CdI2-type HfS2, under +2.4% shear between [1-100] and [11-20]
functional: rev-vdW-DF2
strain energy: 2.332 meV/atom
shear stress: 1.393 GPa

N2O (Pnma, orthorhombic), pressurized to 4 GPa
functional: rVV10
frequency of the lowest Γ-point optical mode (negative values denote imaginary frequencies): 39.81 cm-1

PdGeTe (F-43m, cubic)
functional: DFT-r2SCAN
room-temperature resistivity: 29.8 μΩ-cm

NbPtSi (P63mc)
functional: PBEsol+DMFT
largest lasting magnetic moment of any d shell in the paramagnetic regime: 0.221 μ_B
largest instantaneous d-shell magnetic moment: 1.746 μ_B
quasi-particle mass in units of the bare band mass: 1.158

CaS (P63/mmc, hexagonal)
functional: DFT-HSE06
calculated band gap: 3.65 eV
lab value: CaS (NaCl type, Fm-3m): band gap 4.43 eV (single crystal, 2 K, indirect, X conduction band to Gamma valence band)

SrZnSi3 (I4mm)
functional: DFT-r2SCAN
calculated density: 4.080 g/cm3
average nearest-neighbour interatomic distance: 2.655 Å
lattice constant a: 4.473 Å
unit cell dimension c: 9.654 Å
Zn-site bond length averaged over the 5 nearest neighbours: 2.536 Å

CsKIn2Pb2 (P4mm, tetragonal), under +3.38% shear between [100] and [001]
functional: DFT-r2SCAN
remark: doubtful
electronic density of states near the Fermi level (within about 0.2 eV): 0.176 states/eV per atom

KBiF4 (I41/amd, tetragonal)
functional: DFT-HSE06
remark: without LO-TO splitting
highest Γ-point phonon frequency: 413 cm-1

Ni2PdIn (P4/mmm, tetragonal)
functional: DFT-PBEsol
remark: doubtful
⟨vF⟩: 2.507 10⁵ m/s

Pd5Pb7 (I4mm, tetragonal)
functional: DFT-HSE06
calculated band gap: 0.00 eV

PtPdAgIn (Pmmm, orthorhombic)
functional: WC
electronic density of states near the Fermi level (within about 0.2 eV): 0.209 states/eV per atom
⟨vF⟩: 6.019 10⁵ m/s

Zr2AuAg (I4/mmm)
functional: DFT-PBEsol
calculated density: 10.73 g/cm3
average nearest-neighbour interatomic distance: 2.983 Å
lattice constant a: 4.237 Å
unit cell dimension c: 8.402 Å
Ag-site bond length averaged over the 12 nearest neighbours: 2.988 Å

MgNi (P4/mmm, tetragonal)
functional: DFT-PBEsol
calculated density: 5.055 g/cm3
average nearest-neighbour interatomic distance: 2.607 Å
lattice constant a: 3.051 Å
unit cell dimension c: 2.930 Å
Mg-site bond length averaged over the 12 nearest neighbours: 2.735 Å
lab value: a = 2.997, c = 3.166 Å

Cs2TeCl4I2 (I4/m, tetragonal)
functional: DFT-r2SCAN
frequency of the lowest Γ-point optical mode (negative values denote imaginary frequencies): 13.96 cm-1
average ε∞: 3.793
directionally averaged long-wavelength refractive index: 1.948
birefringence n∥ − n⊥ relative to the optic axis: 0.295

K2AcLaTe4 (P2/m, monoclinic)
functional: DFT-PBEsol
remark: doubtful
effective mass of electrons: 0.52 m_0

Cu2GaAlSe3S (P1)
functional: DFT-PBEsol
remark: doubtful
static k value: 11.5

Co7Au (Fm-3m, cubic)
functional: EAM (force field)
remark: without LO-TO splitting
highest Γ-point phonon frequency: 282 cm-1

MgZrIrIn (F-43m, cubic)
functional: HLE17
hole effective mass (harmonic mean over directions): 0.610 m_0

Al5P3As2 (R3m, rhombohedral), biaxially strained by -1.2% in the (0001) plane
functional: GFN1-xTB (tight binding)
volume per atom: 21.1 A^3/atom

Pb4SnTe5 (R-3m), -1% biaxial strain in the (0001) plane
functional: DFT-PBEsol
volume per atom: 32.6 A^3/atom

HgAg2SiTe4 (I-42m, tetragonal)
functional: PET-OMat-S+D3(BJ) (machine-learned potential)
shear modulus (VRH average): 12.66 GPa
VRH-averaged elastic modulus E: 34.74 GPa
elastic stiffness coefficient c11: 56.40 GPa
elastic stiffness coefficient c12: 40.18 GPa
elastic stiffness coefficient c13: 39.34 GPa
elastic stiffness coefficient c33: 55.42 GPa

Sr2Pt3Ge (R-3m, rhombohedral)
functional: DFT-r2SCAN
volume per atom: 20.0 A^3/atom

Nb (Fddd, orthorhombic), pressurized to 9 GPa
functional: AM05
electronic density of states near the Fermi level (within about 0.2 eV): 1.053 states/eV per atom
⟨vF⟩: 5.865 10⁵ m/s

1T-HfSe2 (P-3m1, trigonal), uniaxial [1-100] strain of +1.6%
functional: PET-MAD-S 1.6+D3(BJ) (machine-learned potential)
strain energy: 2.088 meV/atom
uniaxial tensile stress (negative in compression): 1.684 GPa